Simulation summary

According to r2SCAN, Fe₅Co₂Ni in No. 160 (+2.4% (0001) biaxial strain) has a density of electronic states g(E) within roughly 0.2 eV on either side of the Fermi level of 0.680 states/eV per atom, a spin polarisation in the vicinity of the Fermi level of -58.62 %, a maximum spin magnetic moment on a single atom of 3.050 Bohr magnetons, a total energy per atom referenced to zero strain of 15.80 meV per atom and a mean biaxial stress (tension positive) of 8.954 GPa.
According to HSE06, PdS₂ in No. 58 (+1.2% (100) biaxial strain) has a density of electronic states g(E) within roughly 0.2 eV on either side of the Fermi level of 0.367 states/eV per atom.
According to r2SCAN, MgCd₃SeTe₃ in No. 156 has a single-crystal elastic constant C13 of 28.83 GPa, a single-crystal elastic constant C33 of 70.10 GPa, a single-crystal elastic constant C44 of 11.65 GPa, a Poisson's ratio (Hill) of 0.352, a longitudinal acoustic velocity (polycrystalline average) of 3.421 km/s and a polycrystalline shear wave velocity of 1.634 km/s.
According to r2SCAN+rVV10, MgNi₂O₄ in No. 227 has a net magnetic moment μ of 0.29 μB/atom.
At the vdW-DF2 level, Ag₁₅P₄S₁₆Cl₃ in No. 220 (+3% (110) biaxial strain) shows a calculated minimum vertical band gap of 1.441 eV.
At the PBEsol level, FeCo₁₀Ni in No. 25 shows a bulk modulus K of 237 GPa.
At the HSE06+D3 level, beta-InSe (at 2 GPa) shows a mean atomic volume of 28.1 Å3/atom.
According to PBEsol, YI₃O₉ in No. 14 has a mean atomic volume of 14.4 Å3/atom.
According to PBEsol, KTmO₂ in No. 166 has a density of electronic states g(E) within roughly 0.2 eV on either side of the Fermi level of 1.573 states/eV per atom, a mean Fermi velocity ⟨vF⟩ of 0.340 10⁵ m/s, a spin polarisation in the vicinity of the Fermi level of -100 % and a maximum spin magnetic moment on a single atom of 1.803 Bohr magnetons.
At the rev-vdW-DF2 level, CdI2-type GeS₂ shows a mean atomic volume of 19.8 Å3/atom. Measurements on GeS2 (I-42d) find a volume of 22.88 Å³/atom (diffraction).
According to mTASK, C₆H₁₀Cl₄N₄Pd in No. 2 has a calculated band gap of 2.54 eV.
At the WC level, Mn₃Co₃Ni₂ in No. 71 shows a density of electronic states g(E) within roughly 0.2 eV on either side of the Fermi level of 1.058 states/eV per atom, a spin polarisation in the vicinity of the Fermi level of 31.49 % and a maximum spin magnetic moment on a single atom of 2.677 Bohr magnetons.
At the PBEsol level, IrCo2AgAl4 in C2/m (C2/m order) shows a ΔHf of -0.49 eV/atom.
According to r2SCAN, NaAgRuCl6 in P312 has a mass density of 3.383 g/cc, an average nearest-neighbor distance ⟨dNN⟩ of 2.433 Å, a lattice parameter a of 6.557 Å, a lattice constant c of 5.861 Å and an average of the 6 shortest interatomic distances from the Na site of 2.835 Å.
At the r2SCAN level, IrAgS₄ in No. 10 shows a Debye temperature from elastic constants of 331.3 K.
At the r2SCAN+D3(BJ) level, Mo₄ReS₉Te in No. 8 (-1.6% (001) biaxial strain) shows a net magnetic moment μ of 0.05 μB/atom.
At the PBEsol level, K₂AlF₆ in No. 164 (at 15 GPa) shows a mean atomic volume of 10.9 Å3/atom.
According to PBEsol, Rb₃NiO₂ in No. 136 (+0.75% [110] uniaxial strain) has a net magnetic moment μ of 0.17 μB/atom.
At the SevenNet-0 (machine-learned potential) level, PtCo₄Ni₃ in No. 25 (remark: without LO-TO splitting) shows a highest-frequency Γ mode without LO–TO splitting of 267 cm^-1.
According to CHGNet 0.3.0 (machine-learned potential), Sr2Y2O5 in P4/mmm has a bulk modulus K of 100 GPa.
According to TASK, NaBeSb in No. 129 has a harmonic mean of the directional hole effective masses of 0.290 mₑ.
According to PBE0, normal spinel Mg2SnO4 in Fd-3m has a calculated minimum vertical band gap of 4.433 eV.
At the r2SCAN+rVV10 level, TlNbOBr₄ in No. 5 (+0.8% (010) biaxial strain) (remark: doubtful: the k-points may have missed a band edge, or a crossing of bands) shows a me* of 0.93 mₑ.
According to HSE06, Ir₅NiGe₄ in No. 6 has a ΔHf of -0.11 eV/atom.
According to PBEsol, Ti₂GeN in No. 166 has a bulk modulus K of 173 GPa.
At the r2SCAN level, inverse Heusler Fe₂CoSi in No. 216 shows a calculated band gap of 0.00 eV.
According to PBEsol, HfMnIr₂Co₂Al₂ in No. 115 has a mean atomic volume of 13.4 Å3/atom.
At the PBEsol level, La₂NTeF in No. 12 shows a calculated band gap of 1.49 eV.
According to HSE06, ordered Cd₀.₄Zn₀.₆Se in No. 119 (+2.4% (001) biaxial strain) has a strain component in the direction normal to (001) of -2.997 %.
According to r2SCAN, IrMo₄Al₅ in No. 123 has a mass density of 7.897 g/cc, an average nearest-neighbor distance ⟨dNN⟩ of 2.688 Å, a lattice parameter a of 2.733 Å, a lattice constant c of 20.02 Å and an average of the 8 shortest interatomic distances from the Mo site of 2.779 Å.
According to TM, Ni₂AgSn in No. 40 has a calculated band gap of 0.00 eV.
At the PET-OMat-S (machine-learned potential) level, MoCo4Al5 in P4/mmm shows a Hill shear modulus of 90.02 GPa, a Hill-averaged Young's modulus of 231.1 GPa, a single-crystal elastic constant C11 of 265.0 GPa, a single-crystal elastic constant C12 of 135.9 GPa, a single-crystal elastic constant C13 of 143.1 GPa and a single-crystal elastic constant C33 of 231.5 GPa.